First-principles data

monoclinic C<sub>3</sub>H<sub>9</sub>Al<sub>3</sub>NO<sub>14</sub>P<sub>3</sub> (Cc) was studied in r2SCAN+rVV10, where its theoretical E<sub>g</sub>^dir equals 5.48 eV.
Within HSE06, hexagonal Y<sub>3</sub>BeCrS<sub>7</sub> (P6<sub>3</sub>) is found to have a theoretical E<sub>g</sub>^dir of 2.13 eV.
Within HSE06, orthorhombic MoCr<sub>2</sub>Si<sub>6</sub> (C222) is found to have a theoretical E<sub>g</sub>^dir of 1.34 eV and a theoretical energy gap including spin-orbit interaction of 1.10 eV.
Within HSE06, tetragonal YZnAsO (P4/nmm) is found to have a theoretical E<sub>g</sub>^dir of 1.81 eV and a theoretical energy gap including spin-orbit interaction of 1.72 eV. As measured, it has a band gap of 1.9 eV (optical).
monoclinic Na<sub>3</sub>Pr(BO<sub>3</sub>)<sub>2</sub> (P2<sub>1</sub>/c) was studied in HSE06 (remark: 4f levels left out), where its theoretical E<sub>g</sub>^dir equals 5.60 eV.
Within GW (G₀W₀@r2SCAN), monoclinic MgZnSe<sub>2</sub> (Cm) is found to have a theoretical E<sub>g</sub>^dir of 3.60 eV, a QP weight at the VBM of 0.78, a spectral weight of the quasiparticle peak at the CBM of 0.81, a theoretical energy gap including spin-orbit interaction of 3.48 eV and a theoretical SOC-corrected minimum direct gap of 3.48 eV.
Within HSE06, trigonal Mo<sub>3</sub>SCl<sub>7</sub> (P3m1) is found to have a theoretical E<sub>g</sub>^dir of 2.66 eV.
monoclinic C<sub>5</sub>H<sub>12</sub>BaCl<sub>2</sub>O<sub>11</sub>P<sub>2</sub> (C2/m) was studied in HSE06, where its theoretical E<sub>g</sub>^dir equals 5.99 eV and its theoretical energy gap including spin-orbit interaction equals 5.96 eV.